First-principles data

With HSE06, we obtain for Cd4OS3 (Pmn21) a calculated smallest valence-to-conduction band separation at the same k-point of 1.77 eV. Calculations on Ra2LuTaO6 (Fm-3m) with PBE0 yield a calculated smallest valence-to-conduction band separation at the same k-point of 5.91 eV, a calculated Eg^SOC of 5.74 eV, a theoretical density of 9.90 g/cm³ and an energy above the convex hull of competing phases of -78 meV atom⁻¹. Calculations on monoclinic tungstia (P2₁/c, #14) with HSE06 yield a calculated smallest valence-to-conduction band separation at the same k-point of 2.93 eV. Experiment gives it a smallest direct gap of 3.5 eV (direct optical gap, photoelectrochemical). Calculations on 2H-molybdenum(IV) selenide with HSE06 yield a calculated smallest valence-to-conduction band separation at the same k-point of 1.82 eV and a calculated Eg^SOC of 1.37 eV. In the lab, MoSe2 (P63/mmc) shows a smallest direct gap of 1.57 eV (300 K, A exciton transition energy, exciton binding not added) and a band gap of 1.1 eV (2H, indirect, bulk). With HSE06, we obtain for CdBe5Se6 (Cm) a calculated smallest valence-to-conduction band separation at the same k-point of 3.58 eV, a calculated Eg^SOC of 3.27 eV, a theoretical density of 4.66 g/cm³ and an energy above the convex hull of competing phases of 50 meV atom⁻¹. Calculations on beta-GaO(OH) (Pmn21) with HSE06 yield a calculated smallest valence-to-conduction band separation at the same k-point of 5.30 eV. Experiment gives GaO(OH) (Pnma) a band gap of 5.27 eV (film). Calculations on Ta₂Zr₃Hf₂ZnO₁₆ (P1, #1) with HSE06 yield a calculated smallest valence-to-conduction band separation at the same k-point of 4.82 eV. Calculations on Ca2HBr2F (P42/nmc) with HSE06 yield a calculated smallest valence-to-conduction band separation at the same k-point of 5.48 eV and a calculated Eg^SOC of 5.43 eV. With r2SCAN, we obtain for Ba3Y4O9 (P6322) a calculated smallest valence-to-conduction band separation at the same k-point of 4.28 eV. Measurements on Ba3Y4O9 (R3) find a band gap of 5.59 eV (powder, diffuse reflectance). With HSE06, we obtain for GeSi3S8 (P-4) a calculated smallest valence-to-conduction band separation at the same k-point of 3.84 eV and a calculated Eg^SOC of 3.77 eV. With HSE06+D3, we obtain for InZn₄PTe₄ (R3m, #160) a calculated smallest valence-to-conduction band separation at the same k-point of 1.46 eV, a theoretical density of 5.65 g/cm³ and an energy above the convex hull of competing phases of 10 meV atom⁻¹. With r2SCAN+D4, we obtain for AsTe₂ (P2₁/c, #14) a calculated smallest valence-to-conduction band separation at the same k-point of 0.83 eV. Calculations on AgNO3 (P212121) with HSE06+D3 yield a calculated smallest valence-to-conduction band separation at the same k-point of 4.13 eV, a theoretical density of 4.21 g/cm³ and an energy above the convex hull of competing phases of 16 meV atom⁻¹. Experimentally, AgNO3 (Pbca) has a density of 4.35 g/cm³ (298 K). Calculations on W₇Ta₄O₃₁ (Cm, #8) with HSE06 yield a calculated smallest valence-to-conduction band separation at the same k-point of 3.26 eV. With HSE06, we obtain for AlIr₂ReY₄CaH₂₄ (R3m, #160) a calculated smallest valence-to-conduction band separation at the same k-point of 2.89 eV. Calculations on HfZrO4 (Pmma) with HSE06 yield a calculated smallest valence-to-conduction band separation at the same k-point of 5.69 eV, a theoretical density of 6.53 g/cm³ and an energy above the convex hull of competing phases of 14 meV atom⁻¹. With HSEsol, we obtain for HgBeGeSiAs₄ (I-4, #82) a calculated smallest valence-to-conduction band separation at the same k-point of 1.47 eV, a calculated Eg^SOC of 0.98 eV, a theoretical density of 5.94 g/cm³ and an energy above the convex hull of competing phases of 45 meV atom⁻¹. With r2SCAN, we obtain for Be2B2O5 (Imm2) a calculated smallest valence-to-conduction band separation at the same k-point of 6.64 eV. With HSE06, we obtain for Al₅La₃O₁₂ (Ia-3d, #230) a calculated smallest valence-to-conduction band separation at the same k-point of 5.20 eV. Calculations on CrGa₅Mn₄Ag₅Te₁₅ (Cm, #8) with HSE06 yield a calculated smallest valence-to-conduction band separation at the same k-point of 1.13 eV, a theoretical density of 5.42 g/cm³ and an energy above the convex hull of competing phases of 46 meV atom⁻¹. Calculations on Mo₂WZn₂O₈ (Cmc2₁, #36) with HSE06 yield a calculated smallest valence-to-conduction band separation at the same k-point of 2.75 eV. Calculations on La₃SiN₄F (Pnma, #62) with r2SCANh yield a calculated smallest valence-to-conduction band separation at the same k-point of 3.11 eV, a calculated Eg^SOC of 3.03 eV, a theoretical density of 6.54 g/cm³ and an energy above the convex hull of competing phases of -26 meV atom⁻¹. With HSE06, we obtain for Hf₃Sc₂Lu₂O₁₂ (P-1, #2) a calculated smallest valence-to-conduction band separation at the same k-point of 6.22 eV. Calculations on Ag₄Ba₄Li₂K₂Po₃Te₉ (Imm2, #44) with r2SCAN+rVV10 yield a calculated smallest valence-to-conduction band separation at the same k-point of 0.64 eV. Calculations on Zr₅Pb₁₀Ba₆O₁₆S₁₀ (I4/mmm, #139) with r2SCAN yield a calculated smallest valence-to-conduction band separation at the same k-point of 0.92 eV. Calculations on B8 beryllium selenide with HSE06 yield a calculated smallest valence-to-conduction band separation at the same k-point of 3.27 eV and a calculated Eg^SOC of 1.04 eV. When BeSe (F-43m) is measured, the band gap is 4.0 eV. When BeSe (zincblende, F-43m) is measured, the smallest direct gap is 5.5 eV (direct gap at zone centre). With HSE06, we obtain for Gd₂W₃O₁₂ (gadolinium tungstate) (Pbcn, #60) a calculated smallest valence-to-conduction band separation at the same k-point of 6.24 eV and a calculated Eg^SOC of 6.15 eV. Calculations on Nd4NiSi3O13 (P63) with HSE06 (remark: 4f levels left out) yield a calculated smallest valence-to-conduction band separation at the same k-point of 5.01 eV. With HSE06, we obtain for Ga3AlSe4 (P3m1) a calculated smallest valence-to-conduction band separation at the same k-point of 2.20 eV. With HSE06, we obtain for CdCa₂Sb₂ (Pm, #6) a calculated smallest valence-to-conduction band separation at the same k-point of 0.49 eV. With r2SCAN, we obtain for AlGaO₃ (Pnma, #62) a calculated smallest valence-to-conduction band separation at the same k-point of 4.09 eV. As measured, AlGaO3 (alloy, R-3c) has a band gap of 6.45 eV (film, XPS energy-loss onset). Calculations on Hf2IrPtSnBi (Pmm2) with HSE06 yield a calculated smallest valence-to-conduction band separation at the same k-point of 1.04 eV.